Computed values

[DFT (PBEsol)] YGaO3 (Pm-3m): atomic volume = 11 Å³/atom
[DFT (PBEsol)] WNi2Ga (P4/mmm): atomic volume = 12 Å³/atom
[DFT (PBEsol)] tetragonal CdAt₂ (I4̄2d, no. 122): atomic volume = 43 Å³/atom
[r2SCAN+D3(BJ)] orthorhombic Zr₄N₄AtI₃ (Pmm2, no. 25): atomic volume = 25 Å³/atom
[GFN1-xTB (tight binding)] trigonal SnPt₄SSe₉ (P3m1, no. 156): atomic volume = 18 Å³/atom
[HSE06 hybrid DFT] orthorhombic ZrNb₃Pt₈ (Immm, no. 71): atomic volume = 16 Å³/atom
[PET-OMAD-S (machine-learned potential)] monoclinic Cu₄Zr₂Te₅S (Cm, no. 8), +3% biaxial strain parallel to (001): atomic volume = 24 Å³/atom
[AM05] D022 NbPd3 (I4/mmm), at 4 GPa: atomic volume = 15 Å³/atom [experiment: NbPd3 (I4/mmm) at ambient pressure: volume 14.90 Å³/atom (diffraction)]
[SCAN+rVV10] orthorhombic ZrTe₅ (zirconium pentatelluride) (Cmcm, no. 63), under uniaxial strain of +1.5% in the [001] direction: atomic volume = 34 Å³/atom
[r2SCAN+rVV10] trigonal TaSn₂PtTe₈ (P3m1, no. 156): atomic volume = 30 Å³/atom
[r2SCAN+rVV10] Co3Pd2Pt3 (P3m1): atomic volume = 14 Å³/atom
[vdW-DF-C09] tetragonal AuIn₃As₂S₂ (P4̄m2, no. 115): atomic volume = 27 Å³/atom
[rigid-ion Morse (force field)] Sr2ZrSnO6 (Fm-3m): atomic volume = 14 Å³/atom
[CHGNet 0.3.0 (machine-learned potential)] Cr3Mo3Si2 (R-3), +2% uniaxial strain along [1-100]: atomic volume = 13 Å³/atom
[r2SCAN meta-GGA] Ba6ZrO8 (Fm-3m): atomic volume = 21 Å³/atom
[GFN1-xTB (tight binding)] trigonal TiPt₂SSe₅ (P3m1, no. 156), +3% biaxial strain parallel to (0001) (remark: doubtful: it relaxed to a cell whose proportions differ from the given one's by over 8%): atomic volume = 19 Å³/atom